crystal & symmetry & system & functional & atomic volume [Å³ per atom] & lab value \\
\hline
ScZrBi & I4/mmm & - & AM05 & 23 & - \\
Cd$_3$Se$_2$S & Cmc2$_1$ & - & Stillinger-Weber (force field) & 27 & - \\
BaBi$_2$O$_4$ & Cmcm & - & HSE12s & 17 & - \\
α-CdSO4 & Pmn2_1 & - & r²SCAN & 12 & volume = 12.12 Å³/atom (diffraction) \\
trigonal Cs$_3$Sb$_2$Cl$_9$ & P$\bar{3}$m1 & - & GGA-PBEsol & 32 & Cs3Sb2Cl9 (P321): volume = 33.68 Å³/atom (diffraction) \\
Sc$_2$GeSi$_2$ & P4/mbm & - & r²SCAN+rVV10 & 18 & - \\
ordered TiW$_{0.5}$Mo$_{0.5}$SSe$_3$ & Pmm2 & - & HSE06+D3(BJ) & 19 & - \\
TiV & Imma & - & rVV10 & 15 & - \\
ordered In$_{0.4}$Al$_{0.6}$As$_{0.4}$Sb$_{0.6}$ & Imm2 & - & r²SCAN & 29 & - \\
B2AsSb & P-4m2 & -1.5% uniaxial strain along [001] & PBEsol+D3 & 16 & - \\
Ba2Zn3 & R-3m & - & GGA-PBEsol & 31 & - \\
RuIr & P$\bar{6}$m2 & - & LDA & 13 & - \\